Calculated properties

Q: What does MACE-MPA-0 (machine-learned potential) give for SnWO5 (Pmn21, orthorhombic)?
A: The arithmetic mean of the Voigt and Reuss shear moduli is 59.66 GPa, the modulus of elasticity (Hill average) is 158.7 GPa, the Hill-averaged Poisson ratio is 0.330, the longitudinal wave speed cL in a polycrystal is 6.137 km s⁻¹, the aggregate shear-wave velocity VS is 3.089 km s⁻¹ and the θD^el is 422.8 K.

Q: What does PBEsol give for FeSeO4 (iron(II) selenate) (Cmcm, orthorhombic) (remark: not the ground state)?
A: The unit-cell edge length a is 6.407 Å, the cell parameter along the b axis is 6.960 Å, the length of lattice vector c is 5.839 Å, the crystallographic density Dx is 5.072 g/cm^3 and the average nearest-neighbour interatomic distance is 1.784 Å.

Q: What does MACE-MPA-0 (machine-learned potential) give for InGaAl2P4 (P3m1, trigonal) (ordering with P3m1 symmetry, 30% of pairs unlike)?
A: The total energy with respect to the P3m1 configuration with 40% unlike-atom pairs is 0.197 meV atom⁻¹.

Q: What does PBE+D3 give for 8H-silicon carbide?
A: The reciprocal of the direction-averaged inverse hole effective mass is 0.639 mₑ.
In experiments on SiC (6H, P63mc), the hole mass is 1 m_e (single overall value).

Task: estimate the SCAN result for Mo4AlSe8 (F-43m, cubic) (relaxed from the Imm2 structure) (remark: doubtful: the cell's symmetry or starting geometry may have kept it from a lower structure).
Answer: magnetization M 0.08 Bohr magnetons per atom

Q: What does PET-OMat-S (machine-learned potential) give for ScAlN2 (R-3m, rhombohedral) (under biaxial strain of +2% in the (11-20) plane, other dimensions fixed)?
A: The lowest optical phonon frequency at Γ (imaginary shown as negative) is 173.4 cm^-1.

Task: estimate the r2SCAN result for BiCuSeO (P4/nmm, tetragonal).
Answer: unit-cell edge length a 3.922 Å, length of lattice vector c 9.021 Å, crystallographic density Dx 8.794 g/cm^3, average nearest-neighbour interatomic distance 2.417 Å, minimum distance from Bi to its nearest neighbors 2.330 Å and maximum first-shell bond length around bismuth 2.330 Å
When it is measured, a = 3.926, c = 8.925 Å (tetragonal layered, XRD refinement) and the density is 8.9 g/cm³ (298 K, theoretical density from cell).

Q: What does LDA give for ScZn2 (I4/mmm, tetragonal) (remark: doubtful: it includes the strain energy of another functional's geometry)?
A: The ΔHf is -0.28 eV per atom.

Task: estimate the MACE-MPA-0+D3(BJ) (machine-learned potential) result for ZnInAlO4 (Imma, orthorhombic).
Answer: compression modulus 169 GPa

Task: estimate the PBEsol result for monoclinic sodium carbonate ((001) in-plane biaxial strain of -0.75%) (remark: doubtful).
Answer: reciprocal of the direction-averaged inverse hole effective mass 2.801 mₑ

Task: estimate the MACE-MPA-0 (machine-learned potential) result for FeCoGa2 (P4/mmm, tetragonal) (-2.4% axial strain in the [110] direction).
Answer: volume per atom 12.1 Å3/atom

Task: estimate the PET-OMat-S (machine-learned potential) result for Zr3CN (R-3, rhombohedral).
Answer: ΔHf -1.09 eV per atom

Q: What does r2SCAN give for BaLiAgGeSe4 (I-4, tetragonal) (+1% axial strain in the [001] direction)?
A: The calculated minimum vertical band gap is 1.199 eV.

Task: estimate the LDA result for β-tin nitride (P63/m, hexagonal).
Answer: calculated minimum vertical band gap 0.625 eV
Measurements on Sn3N4 (γ, spinel, Fd-3m) find a band gap of 1.55 eV.

Q: What does GFN1-xTB (tight binding) give for 2H-tungsten diselenide (under biaxial strain of +1.5% in the (0001) plane, other dimensions fixed)?
A: The reciprocal of the direction-averaged inverse hole effective mass is 0.711 mₑ, the E_strained − E_unstrained is 5.321 meV atom⁻¹ and the half-trace of the in-plane stress tensor (compression negative) is 2.928 GPa.
Experiment gives WSe2 (single layer, P63/mmc) a hole mass of 0.54 m_e (monolayer, film, ARPES).

Task: estimate the PBEsol result for fluorite titanium dioxide.
Answer: volume per atom 9.1 Å3/atom
Measurements on TiO2 (P42/mnm) find a volume of 10.41 Å³/atom (diffraction).

Q: What does PBEsol give for MoRu (P4/mmm, tetragonal)?
A: The crystallographic density Dx is 11.42 g/cm^3, the average nearest-neighbour interatomic distance is 2.721 Å, the unit-cell edge length a is 2.737 Å, the length of lattice vector c is 3.825 Å and the mean bond length between the Mo site and its 14 nearest neighbours is 2.883 Å.

Q: What does PBE give for VNbMo2O10 (P4mm, tetragonal) (sheared by +3.6% between the [001] and [100] axes)?
A: The magnetization M is 0.01 Bohr magnetons per atom.

Q: What does BLYP give for PbCl2-type thorium dioxide?
A: The volume per atom is 14.5 Å3/atom.
Experiment gives ThO2 (Fm-3m) a volume of 14.57 Å³/atom (diffraction).

Q: What does PBEsol give for ilmenite-type manganese metagermanate ((0001) in-plane biaxial strain of +0.8%)?
A: The volume per atom is 10.5 Å3/atom.
Measurements on unstrained MnGeO3 (Pbca) find a volume of 12.20 Å³/atom (diffraction).

Q: What does r2SCAN+SOC give for K3VO4 (potassium orthovanadate) (I-42m, tetragonal) (remark: doubtful)?
A: The me* is 0.90 mₑ.

Q: What does rSCAN give for V2CSi (R-3m)?
A: The average Fermi velocity is 2.897 10⁵ m/s.

Q: What does PBEsol give for a freestanding sheet of Hf2TiSe3Te3?
A: The electronic density of states near the Fermi level (within about 0.2 eV) is 0.260 states/eV per atom.

Q: What does PBE+D3(BJ) give for BeMg (P-6m2) (at 8 GPa)?
A: The volume per atom is 13.1 Å3/atom.